{"compound": "CoPd", "space_group": "P-6m2", "system": "+2.4% uniaxial strain along [11-20], other dimensions held", "experiment": "unstrained Co0.5Pd0.5 (alloy, Fm-3m): ordered moment 1.97 μB (for Co, magnetic diffuse neutron scattering)", "method": "DFT (PBEsol)", "density of states within about 0.2 eV of the Fermi level [states/eV per atom]": 1.067, "mean Fermi velocity [10⁵ m/s]": 3.198, "spin polarisation near the Fermi level [%]": -74.29, "largest spin moment on one atom [μB]": 1.933, "uniaxial stress, positive in tension [GPa]": 7.112}
{"compound": "LaAlTa2S8", "space_group": "Cm", "method": "DFT (PBE)", "formation energy [eV/atom]": -1.11}
{"compound": "Co2CS", "space_group": "Pmn2_1", "method": "DFT-LDA", "density of states within about 0.2 eV of the Fermi level [states/eV per atom]": 0.773}
{"compound": "lithium aluminum telluride (LiAlTe2)", "space_group": "Amm2", "method": "PBE+D3(BJ)", "remark": "doubtful", "density of states within about 0.2 eV of the Fermi level [states/eV per atom]": 0.311}
{"compound": "ordered In0.2Al0.8P0.5Sb0.5", "space_group": "Cm", "method": "PET-OMAD-S (machine-learned potential)", "volume [Å³/atom]": 25.2}
{"compound": "In5GaN6", "space_group": "P31m", "method": "PET-OMat-S (machine-learned potential)", "elastic constant C44 [GPa]": 54.56, "Poisson's ratio (Hill average)": 0.289, "Vickers hardness (empirical estimate) [GPa]": 9.251, "longitudinal speed of sound in a polycrystal [km/s]": 5.594, "transverse speed of sound in a polycrystal [km/s]": 3.049, "elastic Debye temperature [K]": 408.0}
{"compound": "RuCoAl2", "space_group": "Fm-3m", "method": "DFT (PBE)", "elastic constant C44 [GPa]": 122.3, "Poisson's ratio (Hill average)": 0.254, "longitudinal speed of sound in a polycrystal [km/s]": 6.957, "transverse speed of sound in a polycrystal [km/s]": 3.994, "elastic Debye temperature [K]": 567.0}
{"compound": "IrNi2Cu", "space_group": "Cmcm", "method": "DFT (PBE)", "density of states within about 0.4 eV of the Fermi level [states/eV per atom]": 1.361, "spin polarisation near the Fermi level [%]": -5.75, "largest spin moment on one atom [μB]": 0.221, "energy relative to the Pmmm order [meV/atom]": -9.177}